DFT results

1. InGa3Al2Sb6 in P3m1: PET-OMat-S (machine-learned potential) mean atomic volume 31.2 Å3/atom
2. Sr2PbSnO6 in P21/c: r²SCANh mean atomic volume 13.8 Å3/atom
3. Ti2RhPtGa2 in P-6m2, +1.6% isotropic strain within the (0001) plane: GGA-PBEsol mean atomic volume 14.8 Å3/atom
4. AuNi in Pm-3m: OFR2 mean atomic volume 13.7 Å3/atom
5. In4GaN2Sb3 in R3m: DFT-LDA mean atomic volume 24.3 Å3/atom
6. LaYO2H2 in P-4m2, SL with (m, n) = (2, 2): HSE mean atomic volume 13.6 Å3/atom
7. Ba2SrRuO6 in I4/m, -0.5% isotropic strain within the (001) plane: SOGGA11 (remark: not the ground state) mean atomic volume 16.1 Å3/atom
8. Mg2Ge4Te3Se3 in Cm: PET-OMAD-S (machine-learned potential) mean atomic volume 23.9 Å3/atom
9. GeO2 in Pna21, uniaxial [100] strain of -0.5%: DFT-LDA mean atomic volume 14.4 Å3/atom [lab value: unstrained GeO2 (P42/mnm): volume = 9.23 Å³/atom (diffraction)]
10. Sr3Hf2PbO9 in P-3m1: PBEsol0 mean atomic volume 13.9 Å3/atom
11. SnSi6C in P3m1, pressure: 15 GPa: HSE mean atomic volume 16.8 Å3/atom
12. Cd3Hg3S2Se4 in P-3m1: GGA-PBEsol mean atomic volume 21.6 Å3/atom
13. Ge2As2O in Cmc21: vdW-DF3-opt2 mean atomic volume 21.0 Å3/atom
14. Ba2Cu2In in Immm: GGA-PBEsol mean atomic volume 26.6 Å3/atom
15. La2PtNiN in P4/mmm: r²SCAN mean atomic volume 19.7 Å3/atom
16. Pb2ZnSnTe4 in P4mm: HSE mean atomic volume 31.7 Å3/atom